Simulation summary

GGA-PBE predicts that Na<sub>2</sub>TeCl<sub>3</sub>Br<sub>3</sub> [R3m] has an average volume per atom of 33.4 Å³ per atom.

DFT-LDA gives RbCdCl<sub>3</sub> [P6<sub>3</sub>mc] an average volume per atom of 26.5 Å³ per atom. As measured, RbCdCl3 (Pnma) has a volume of 26.90 Å³/atom (diffraction).

GGA-PBEsol gives ordered ZnS<sub>0.6</sub>Te<sub>0.4</sub> [C2] (uniaxial strain ε = +3% along [010]) an average volume per atom of 22.5 Å³ per atom.

r²SCAN gives ordered Zr<sub>0.5</sub>Ti<sub>0.5</sub>Se<sub>2</sub> [P-4m2] (at a pressure of 0.5 GPa) an average volume per atom of 22.7 Å³ per atom. Experimentally, Zr0.5Ti0.5Se2 (P2/m) at ambient pressure has a volume of 23.13 Å³/atom (diffraction).

GGA-PBEsol gives ordered RuGe<sub>0.5</sub>Si<sub>0.5</sub> [P2<sub>1</sub>] (uniaxial strain ε = +0.8% along [001]) an average volume per atom of 13.5 Å³ per atom.

PET-OMAD-S (machine-learned potential) gives ferroelectric orthorhombic HfO<sub>2</sub> (under biaxial strain of -1.2% in the (001) plane) an average volume per atom of 10.7 Å³ per atom. Experiment gives unstrained HfO2 (P21/c) a volume of 11.53 Å³/atom (diffraction).

rigid-ion Morse (force field) gives Sn2SiGeO8 [Immm] (-1.5% biaxial strain in the (001) plane) an average volume per atom of 10.1 Å³ per atom.

PET-OMat-S (machine-learned potential) predicts that GeSi5 [Imm2] (at 8 GPa) has an average volume per atom of 19.2 Å³ per atom.

PET-OMat-S (machine-learned potential) gives ZrMoN<sub>2</sub> [P-3m1] (uniaxial strain ε = -1% along [0001]) an average volume per atom of 11.2 Å³ per atom.

GGA-PBEsol gives WGe<sub>2</sub> [I4/mmm] (uniaxial strain ε = +1.5% along [001]) an average volume per atom of 15.1 Å³ per atom.

r²SCAN gives ScInN2 [P3m1] (+0.75% biaxial strain in the (0001) plane) an average volume per atom of 15.0 Å³ per atom.

PET-MAD-S 1.6 (machine-learned potential) predicts that chalcopyrite CuAlS2 [I-42d] has an average volume per atom of 18.4 Å³ per atom. Measurements on CuAlS2 (I-42d) find a volume of 18.57 Å³/atom (diffraction).